DFT results

formula	space group	case	measured	functional	result
cubic CsHgBr₃	Pm3̄m, cubic	-	-	PW91	ΔH_f -1.29 eV/atom
tetragonal NiCuAl₂	P4/mmm, tetragonal	-	-	DFT (r2SCAN)	average DOS within approximately ±0.2 eV of the Fermi level 0.211 states/eV per atom; average band velocity magnitude at E_F 9.663 10⁵ m/s
BaAlGe	P-6m2	-	-	DFT-PBE	average volume per atom 28.9 Å³/atom
trigonal GeSi₃	P3m1, trigonal	(0001)-plane biaxial strain: -1%	-	DFT-PBE	average volume per atom 20.9 Å³/atom
rhombohedral RuAl₆	R3̄, rhombohedral	-	-	DFT-PBEsol	ρ_calc 4.188 g/cc; nearest-neighbor distance averaged over all atoms 2.691 Å; lattice parameter along the a axis 7.228 Å; cell parameter along the c axis 6.914 Å; ⟨d_NN⟩ (Ru site, 12-fold coordination) 2.736 Å
rutile-type SiO₂	-	under 8 GPa pressure	SiO2 (P42/mnm) at ambient pressure: volume = 7.77 Å³/atom (diffraction)	non-SCC DFTB (tight binding)	average volume per atom 7.4 Å³/atom
rhombohedral InGaO₂	R3̄m, rhombohedral	-	-	PET-OMAD-S (machine-learned potential)	average volume per atom 12.7 Å³/atom
antifluorite K₂Se	-	-	-	GW (G0W0 from PBEsol)	calculated band-gap energy 3.73 eV
ordered chalcopyrite ZnSnP₂	-	-	bulk modulus = 69.4 GPa (chalcopyrite, 298 K)	DFT-PBE	bulk modulus 66 GPa
rhombohedral BeHgS₂	R3m, rhombohedral	uniaxially strained by +3.6% along [0001]	-	DFT-PBEsol	CBM effective mass 0.10 mₑ
antiperovskite Sc₃InC	-	-	-	DFT (r2SCAN)	average DOS within approximately ±0.2 eV of the Fermi level 0.105 states/eV per atom
cubic Li₃Sb	Fm3̄m, cubic	under uniaxial strain of -2.25% in the [111] direction, other dimensions fixed	-	DFT (r2SCAN)	nearest-neighbor distance averaged over all atoms 2.759 Å; longest Sb–neighbour distance in the first coordination sphere 2.818 Å
B2 AuZn	Pm-3m	+1.6% biaxial strain in the (001) plane	-	CHGNet 0.3.0 (machine-learned potential)	E_strained − E_unstrained 0.158 meV per atom; mean in-plane stress σ_∥ (positive = tensile) 0.149 GPa
bcc Mo	-	under 2.5 GPa pressure	-	DFT (r2SCAN)	average DOS within approximately ±0.2 eV of the Fermi level 0.562 states/eV per atom; average band velocity magnitude at E_F 8.324 10⁵ m/s
tetragonal KLiTe	P4/nmm, tetragonal	-	-	HSE06@PBE	calculated lowest direct bandgap 3.333 eV
BaSrNBr	P2/m	-	-	GLLB-SC	calculated band-gap energy 3.00 eV
rhombohedral KYS₂	R3̄m, rhombohedral	-	-	PBEsol on HSE06 bands+SOC	isotropically averaged electron mobility μ_e at 300 K 35.77 cm²/(V s); μ_e,ab (300 K) 39.29 cm²/(V s); electron mobility μ_e in the c direction at 300 K 28.74 cm²/(V s); mean mobility of electrons parallel to the strained plane at T = 300 K 39.29 cm²/(V s); electron mobility μ_e normal to the strain plane at 300 K 28.74 cm²/(V s)
rhombohedral ScAlN₂	R3̄m, rhombohedral	-	-	PW91	CBM effective mass 0.36 mₑ
tetragonal TiAg	P4/nmm, tetragonal	-	-	rev-vdW-DF2	average DOS within approximately ±0.2 eV of the Fermi level 0.597 states/eV per atom; average band velocity magnitude at E_F 3.879 10⁵ m/s
wurtzite InN	P6₃mc, hexagonal	+3% (0001) biaxial strain, out-of-plane dimension fixed	-	GFN1-xTB (tight binding)	E_strained − E_unstrained 15.93 meV per atom; mean in-plane stress σ_∥ (positive = tensile) 4.566 GPa
gray antimony (Sb)	-	+2% (0001) biaxial strain, out-of-plane dimension fixed	-	vdW-DF-cx	E_strained − E_unstrained 9.152 meV per atom; mean in-plane stress σ_∥ (positive = tensile) 2.307 GPa
trigonal RuCu₂Al	P3̄m1, trigonal	-	-	DFT (r2SCAN)	ΔH_f 0.09 eV/atom
rhombohedral CaCdC₂O₆	R3̄, rhombohedral	-	-	DFT-PBEsol	Debye temperature from elastic constants 431.7 K
NaTlO2	R-3m	-	-	GW (G0W0 from PBE)	calculated lowest direct bandgap 1.632 eV